Task: estimate the the study of a defect (r2SCAN, against HSE06's band edges) result for a native vanadium interstitial in scheelite-type scandium orthovanadate.
Answer: defect's formation energy in mid-gap, under the growth that favours it 0.71 eV and interstitial's formation energy in mid-gap, from its element -2.73 eV

Q: What does optB86b-vdW give for Ca4MgN in Cmcm?
A: The energy of formation is -0.5 eV/atom.

Q: What does r2SCAN+rVV10 give for MgZn2P2 in P-3m1?
A: The density is 4.21 g/cm³, the energy above competing phases is -36 meV/atom and the cohesive energy is 2.94 eV/atom.

Task: estimate the HSE06 result for In3VO6 in R-3.
Answer: largest atomic moment 1.57 μB, magnetisation 0.00 T and lead of parallel spins over the best other order -1 meV per magnetic atom

Task: estimate the r²SCAN result for PbCuO2 in Imma.
Answer: energy of formation -1.0 eV/atom

Task: estimate the r2SCAN, of the electrons alone, at long wavelengths result for MgHg2Se2S in Cmc2_1.
Answer: refractive index 2.692 and birefringence 0.006

Task: estimate the G0W0 with spin-orbit coupling result for AlSiSe in R-3m.
Answer: computed band gap 2.2 eV

Task: estimate the HSEsol result for ZrSnSe4 in Imm2.
Answer: computed band gap 0.9 eV

Q: What does r²SCAN give for the (11-23) Ce2Co15Ga2 surface in R-3m?
A: The surface energy is 1.9 J/m2.

Q: What does the free ion's multiplets give for EuLu2O4 in Pnma?
A: The free f ion's effective moment at 300 K is 7.9 μB.

Q: What does HSE06 give for InAl2N3 in Cmc2_1?
A: The computed least direct gap is 3.54 eV.

Q: What does r²SCAN give for ZnMnAl4Se8 in P-4?
A: The shear modulus is 24 GPa and the Young's modulus is 61 GPa.

Task: estimate the r2SCAN+rVV10 result for the (112) surface of Ta3Cu2 in I4/mmm.
Answer: surface energy 2.9 J/m2

Task: estimate the r²SCAN result for the (121) Sc2In3 surface in P4/m.
Answer: adsorption energy of H by r2SCAN -0.77 eV

Task: estimate the HSEsol result for Cs8Sm7ScGe8Se32 in P1.
Answer: volume 31 Å³/atom

Task: estimate the r²SCAN result for Co3Ga2Al2 in R-3m.
Answer: bulk modulus 134 GPa

Q: What does HSE06+D3 give for SbSe2 in C2/m?
A: The computed least direct gap is 1.05 eV, the computed band gap with spin-orbit coupling is 0.95 eV, the density is 6.17 g/cm³ and the energy above competing phases is -1 meV/atom.

Q: What does r²SCAN give for Pb3GeS4 in Pm?
A: The bulk modulus is 30 GPa.

Task: estimate the r²SCAN result for Fe4BeSi2B in I4/mcm.
Answer: net moment 0.0 μB/atom

Q: What does HSE06 give for γ-indium sesquiselenide?
A: The complexity factor of the holes in HSE06 is 0.7, the hole mass in HSE06, in the lightest direction is 1.76 mₑ, the hole mass in HSE06, in the heaviest direction is 1.93 mₑ, the least vertical distance from the holes' band to the next, near its edge, in HSE06 is 0.02 eV, the assured complexity factor of the holes in HSE06 is 0.7 and the assured density-of-states mass of the holes in HSE06 is 1.40 mₑ.

Q: What does r²SCAN give for a gallium interstitial in Ti3NbC in C2/m (remark: with one Nb atom pushed out of its site)?
A: The volume that one added Ga atom takes up is 17.8 Å³.

Task: estimate the r²SCAN result for Heusler Ni2TiGa in Fm-3m.
Answer: density 7.87 g/cm³, energy above competing phases -41 meV/atom, cohesive energy 4.76 eV/atom and states at Fermi level 0.84 per eV per atom

Q: What does the study of adsorption in the RPA (on RPBE's orbitals and structures) give for the (110) surface of ZrPd8 in I4/mmm?
A: The energy of H on one atom less that at its best other site, in the RPA is 0.86 eV.

Task: estimate the HSE06 result for fergusonite dysprosium orthoniobate (remark: 4f levels left out).
Answer: computed least direct gap 5.37 eV
Experiment gives it an optical gap of 4.93 eV (from a fit with excitons, not a Tauc plot, at room temperature, by diffuse reflectance, on a powder).